With r²SCAN, we obtain for CaTiGeO₅ (C2/c, #15) a cell volume per atom of 12.1 Å3/atom.
Calculations on GeAs (C2/m, #12) with vdW-DF-cx yield a net spin moment of 0.00 μB per atom.
Calculations on the (110) surface of La3InO6 (Cmc21) with band alignment in G0W0 (on r2SCAN's bands) yield a G0W0 driving force for photocatalytic hydrogen evolution at pH 7 of 2.44 eV, a G0W0 driving force for oxygen evolution at pH 7 of 1.02 eV and a lower of the G0W0 driving forces for HER and OER on the most stable facet at pH 7 of 1.02 eV.
Calculations on Sn₈Ge₁₅ReO₄₈ (P1, #1) with r²SCAN (remark: the magnetic order is undecided) yield a net spin moment of 0.02 μB per atom.
With r2SCAN+rVV10, we obtain for the (010) surface of NaLi₂AsO₄ (Pmn2₁, #31) a χ (semilocal DFT) of 1.85 eV and an ionization potential (semilocal DFT) of 6.76 eV.
Calculations on chalcopyrite CuGaTe₂ with PBEsol yield a compression modulus of 56 GPa. When CuGaTe2 (I-42d) is measured, the bulk modulus is 51.5 GPa (from speeds of sound).
With r²SCAN, we obtain for a neutral Mn vacancy in TiMnIr2 (P4/mmm) a ΔM_tot per vacancy of 4.43 μ_B.
Calculations on the terbium titanium silicide TbTiSi (P4/nmm, #129) with PBEsol yield a formation energy from the elements of -0.68 eV per atom.
With r²SCAN, we obtain for the strontium manganese nitride SrMnN₂ (P2₁/c, #14) a cell volume per atom of 14.4 Å3/atom.
Calculations on the sodium manganese chloride NaMnCl₄ (C2/c, #15) with r2SCAN+rVV10 yield an elastic shear modulus of 10 GPa and a Young modulus of 25 GPa.
With r²SCAN, we obtain for the Ta-W compound Ta₅W₂ (R3̄m, #166) a r²SCAN adsorption energy of H of -1.112 eV.
Calculations on the Ti-Pt-Al compound TiPtAl (P6₃/mmc, #194) (no spin) with r²SCAN yield a D_calc of 9.81 g/cm^3, a cohesive energy per atom of 5.63 eV per atom and a DOS at the Fermi level of 0.618 per eV per atom.
With r²SCAN, we obtain for L12 LaPb₃ a formation energy from the elements of -0.55 eV per atom. In the lab, it shows a formation enthalpy of -49.18 kcal/mol (AuCu3 type, 298 K, DTA).
With r²SCAN, we obtain for the yttrium zirconium nitride YZr₄N₅ (R3̄m, #166) a cell volume per atom of 12.5 Å3/atom.
With r²SCAN, we obtain for the strontium ruthenium oxide Sr₃Ru₂O₉ (P1̄, #2) a compression modulus of 66 GPa.
Calculations on the (21̄1̄2) surface of Hf₆CN (P3̄1c, #163) with r²SCAN yield an E_surf of 2.13 J/m².
With DD-r2SCANH with spin-orbit coupling, we obtain for the barium tin oxide Ba₂Sn₃O₈ (C2/m, #12) a DD-r²SCANH E_g(min. direct) − E_g(fundamental) of 0.53 eV.
Calculations on the strontium iridium oxide Sr₂Ir₃O₈ (R3̄m, #166) with r²SCAN yield a compression modulus of 128 GPa.
Calculations on V2Te2O9 (Fdd2) with r²SCAN yield a calculated minimum vertical gap between the valence and conduction bands of 2.53 eV. When it is measured, the band gap is 2.0 eV (single crystal, absorption edge).
Calculations on the barium hafnium tungsten oxide Ba₁₆Hf₇WO₃₂ (P4/mmm, #123) with PBEsol yield a maximum local magnetic moment of 0.65 μ_B, a magnetisation μ_0M of 0.00 T and a FM stabilisation energy against the most favourable competing order of -38 meV per magnetic atom.
Calculations on the (103) surface of Sr-Tl compound Sr₅Tl₃ (I4/mcm, #140) with PBEsol yield an E_surf of 0.52 J/m².
Calculations on the silver gold oxide AgAuO₂ (P2₁/c, #14) with r²SCAN yield a formation energy from the elements of -0.22 eV per atom.
With r2SCAN+rVV10, we obtain for the F interstitial (Fᵢ) in mercury beryllium telluride Hg₂BeTe₃ (Cmc2₁, #36) a relaxation volume Ω_rel of an interstitial fluorine atom of 2.8 Å3 and a total magnetic moment of the cell with one extra F atom relative to the pristine cell of 0.00 μ_B.
With r²SCAN, we obtain for the hafnium copper germanide Hf₄CuGe₄ (C2/m, #12) a formation energy from the elements of -0.64 eV per atom.
Calculations on SrFeSbO5 (C2/c) with r²SCAN yield a cell volume per atom of 13.7 Å3/atom.
Calculations on a neutral vacancy on the I sublattice (V_I) in potassium gold iodide KAuI₄ (P2₁/c, #14) (I-rich) with r2SCAN+rVV10 yield an E_form of 0.98 eV.
Calculations on the Fe-Ni compound Fe₄Ni (R3̄m, #166) with r2SCAN+rVV10 yield a net spin moment of 2.41 μB per atom. Measurements on Fe0.8Ni0.2 (alloy) find a saturation moment per atom of 2.22 μB.
Calculations on AsSe₂ (C2, #5) with r2SCAN+D4 yield an elastic shear modulus of 9 GPa and a Young modulus of 22 GPa.
Calculations on WAl₃₅As₁₈P₁₈ (Pm, #6) with r2SCANh (remark: the magnetic order is undecided) yield a maximum local magnetic moment of 0.53 μ_B and a magnetisation μ_0M of 0.01 T.
With r²SCAN, we obtain for the Co-Pt compound Co₂Pt₃ (I4/mmm, #139) a maximum local magnetic moment of 2.24 μ_B, a magnetisation μ_0M of 0.89 T, an absolute spin polarisation at the Fermi level of 53 % and a FM stabilisation energy against the most favourable competing order of 16 meV per magnetic atom.
Calculations on the barium titanium oxide Ba₂Ti₅O₉ (P4/mmm, #123) with r²SCAN (remark: the magnetic order is undecided) yield a net spin moment of 0.02 μB per atom.
With r²SCAN, we obtain for BaLaCuO₂(BO₃) (P4bm, #100) a D_calc of 6.12 g/cm^3, an energy relative to competing phases of -16 meV/atom and a cohesive energy per atom of 6.09 eV per atom.